DFT results

Si2P2O [Cmc21, #36], (001) biaxial strain, ε = -1%; HSE; computed direct gap E_g,dir: 2.422 eV
CdI2-type tin diselenide, +0.5% uniaxial strain parallel to [1-100]; DFT-LDA; lowest optical-branch frequency at the BZ center (negative for an imaginary mode): 129.5 1/cm
Sn2SiGeO8 [Immm, #71]; GGA-PBE; lowest optical-branch frequency at the BZ center (negative for an imaginary mode): 99.17 1/cm
α-lead fluoride, (001) biaxial strain, ε = +3.6%; GGA-PBEsol; unit cell dimension a: 6.622 Å; lattice parameter b: 3.996 Å; lattice constant c: 7.414 Å; D_calc: 8.302 g/cm^3; mean nearest-neighbour (NN) spacing: 2.412 Å; shortest F nearest-neighbour distance: 2.380 Å [experiment: PbF2 (cotunnite (alpha), Pnma): a = 6.447, b = 3.902, c = 7.651 Å (powder, 300 K, Pnma setting, x-ray diffraction, on the paper's own axes); unstrained PbF2 (orthorhombic, Pnma): density 8.44 g/cm³ (298 K)]
CdZnTe2 [R3m, #160], (0001) biaxial strain, ε = -1%; GGA-PBE; mean atomic volume: 32 Å3/atom
CdI2-type platinum diselenide; PBE+D3(BJ); density of states within about 0.2 eV of the Fermi energy: 0.239 states/eV per atom; mean Fermi speed: 4.748 10⁵ m/s
La3LuO6 [Cm, #8]; MACE-MPA-0 (machine-learned potential); mean atomic volume: 16 Å3/atom
Mg3ZnF8 [Pmmm, #47]; GGA-PBEsol; static k value: 6
Sn2N2ClBr, two-dimensional crystal; GGA-PBE; mean nearest-neighbour (NN) spacing: 2.388 Å; geometric thickness (center to center of the outermost atoms): 6.897 Å; unit cell dimension a: 3.595 Å; average distance from the Sn site to its 4 nearest neighbors: 2.198 Å
AgCoTi2F11 [C2/m, #12]; PBE+U; mean atomic volume: 14 Å3/atom
ZnReN2 [P63/mmc, #194]; DFT-LDA; density of states within about 0.2 eV of the Fermi energy: 0.260 states/eV per atom
K5AgSe3 [P-62m], +1.5% biaxial strain in the (0001) plane; PBE+D3(BJ); mean atomic volume: 36 Å3/atom